Mo3W5 (Cmmm), with the lattice vectors of Ta3W5; BLYP; calculated band-gap energy 0.00 eV
KRbLaYTe4 (P2/m), -0.8% biaxial strain in the (001) plane; hybrid DFT (HSE06); lattice parameter a 7.922 angstrom; b 4.574 angstrom; lattice parameter c 8.846 angstrom; ρ 4.684 g/cm^3; average nearest-neighbor distance ⟨d_NN⟩ 3.255 angstrom; shortest La nearest-neighbour distance 3.207 angstrom
CaTiO3 (Imma), with the lattice vectors of CaSnO3; WC; calculated band-gap energy 2.01 eV [lab value: unstrained CaTiO3 (orthorhombic perovskite, Pnma): band gap = 3.62 eV (powder, 300 K, UV-vis diffuse reflectance)]
Cd3HgZn3Te7 (R3m); PET-MAD-S 1.6 (machine-learned potential); Hill shear modulus 16.79 GPa; VRH Young's modulus 44.38 GPa; stiffness matrix element C11 66.34 GPa; stiffness matrix element C12 28.75 GPa; stiffness matrix element C13 26.29 GPa; stiffness matrix element C33 77.84 GPa
BeZnS2 (P-4m2); PET-OMat-S+D3(BJ) (machine-learned potential) (remark: without LO-TO splitting); highest optical phonon frequency at Γ 574 cm^-1
InGaAl2O6 (R-3); HISS; calculated minimum direct band gap 6.322 eV
Ba2LaFeO6 (Fm-3m); hybrid DFT (HSE06) (remark: not the ground state); ρ 6.401 g/cm^3; average nearest-neighbor distance ⟨d_NN⟩ 2.128 angstrom; lattice parameter a 8.372 angstrom; avg. NN distance at the La site (6 neighbors) 2.326 angstrom
RbCdClBr2 (P2_1/m), -1.5% isotropic strain within the (001) plane; DFT (PBEsol); average volume per atom 31.1 Å^3/atom
Hf2Zr2O (P-3m1); HSE12s (remark: doubtful: the cell is unstable against strain in DFT); Hill shear modulus 69.62 GPa; VRH Young's modulus 177.9 GPa; stiffness matrix element C11 219.4 GPa; stiffness matrix element C12 95.58 GPa; stiffness matrix element C13 80.52 GPa; stiffness matrix element C33 248.9 GPa
TiAgB (Cmcm), -2.4% isotropic strain within the (100) plane; DFT (PBEsol) (remark: doubtful); strain-induced change in total energy 12.30 meV/atom
rocksaline MgMoN2; RPA@r2SCAN; formation energy -0.96 eV atom⁻¹
AuAl (P6_3/mmc); DFT (PBEsol); DOS near E_F (about ±0.2 eV) 0.324 states/eV per atom; Fermi velocity averaged over the Fermi surface 11.20 10⁵ m/s; isotropically averaged Drude plasma energy 7.956 eV; in-plane Drude plasma frequency 8.268 eV; c-axis Drude plasma frequency 7.290 eV; mean ρ_0 × λ over crystal directions 9.351 10⁻¹⁶ Ω m²
Zr2PdIn (P4/mmm); SevenNet-l3i5 (machine-learned potential); average volume per atom 20.9 Å^3/atom
K3Ag3Sb2 (R-3m); DFT (PBEsol); formation energy -0.31 eV atom⁻¹
AgCuAl2O4 (P-6m2), +0.5% isotropic strain within the (0001) plane; hybrid DFT (HSE06); calculated band-gap energy 2.48 eV
Cs5K3S2Se2 (Cm); DFT (PBEsol); average volume per atom 41.6 Å^3/atom
MgCd3O4 (P-43m); B3PW91; calculated band-gap energy 2.11 eV
Ag2PbCdCl6 (R3); DFT (r2SCAN) (remark: without LO-TO splitting); highest optical phonon frequency at Γ 246 cm^-1
ZrRuTe (F-43m), +2.4% [111] uniaxial strain; DFT (r2SCAN); average volume per atom 21.0 Å^3/atom
MgY3O (Pm-3m); MACE-MPA-0 (machine-learned potential); polycrystalline longitudinal elastic wave velocity v_l 5.356 km/s; polycrystalline transverse sound velocity 3.056 km/s; Debye temperature derived from elastic moduli 356.9 K
Ca2AlTaO6 (Fm-3m); DFT (r2SCAN); frequency of the lowest Γ-point optical mode (negative values denote imaginary frequencies) -196.6 cm^-1; mean electronic dielectric constant ε_∞ 4.024; n_avg (long-wavelength limit, mean over directions) 2.006; signed birefringence (n_ε − n_ω) 0.000
K4CaSnSe2Te2 (Pm); DFT (r2SCAN); static dielectric constant ε_0 9.9
AlVO4 (C2/m); DFT (PBEsol); Hill shear modulus 83.16 GPa; VRH Young's modulus 214.7 GPa; isotropic Poisson ratio (VRH) 0.291; polycrystalline longitudinal elastic wave velocity v_l 8.726 km/s; polycrystalline transverse sound velocity 4.741 km/s
TiPtS2Se2 (P3m1), -3% [1-100] uniaxial strain; rVV10 (remark: without LO-TO splitting); highest optical phonon frequency at Γ 321 cm^-1
AlSb (F-43m), -3% [111] uniaxial strain; DFT (r2SCAN); lattice parameter a 6.150 angstrom; ρ 4.252 g/cm^3; average nearest-neighbor distance ⟨d_NN⟩ 2.639 angstrom; shortest Sb nearest-neighbour distance 2.639 angstrom; d_max from Sb to its first coordination shell 2.671 angstrom; average strain perpendicular to the loading direction 0.653 % [lab value: unstrained AlSb (F-43m): density = 4.2176 g/cm³ (289 K, specific gravity 16/4 C); unstrained AlSb (zincblende, F-43m): a = 6.14 Å (298 K)]
BaCuTe2 (I-4m2); DFT (PBEsol); stiffness matrix element C13 36.99 GPa; stiffness matrix element C33 63.48 GPa; stiffness matrix element C44 21.72 GPa; isotropically averaged Drude plasma energy 3.177 eV; in-plane Drude plasma frequency 2.541 eV; c-axis Drude plasma frequency 4.168 eV
CsKSn2O3 (C2); DFT (r2SCAN); ρ 4.515 g/cm^3; average nearest-neighbor distance ⟨d_NN⟩ 2.329 angstrom; lattice parameter a 12.37 angstrom; b 8.770 angstrom; lattice parameter c 8.737 angstrom; angle β between the conventional lattice vectors a and c 134.8 degrees
CsNO3 (R3m); hybrid DFT (HSE06); average volume per atom 21.7 Å^3/atom [lab value: CsNO3 (P31): volume = 18.00 Å³/atom (diffraction)]
Y2RuPdZn (Imm2); DFT (PBEsol); incompressibility 110 GPa
CdMg3SeTe3 (Amm2); DFT (r2SCAN); reciprocal of the direction-averaged inverse hole effective mass 0.426 m₀
SrScPt2Zn (I-4m2); DFT (r2SCAN); intrinsic resistivity at 300 K 19.1 μΩ cm
B3 BeSe, at 5 gigapascals; SOGGA11; calculated minimum direct band gap 4.688 eV [lab value: BeSe (zincblende, F-43m) at ambient pressure: smallest direct gap = 5.5 eV (direct gap at zone centre)]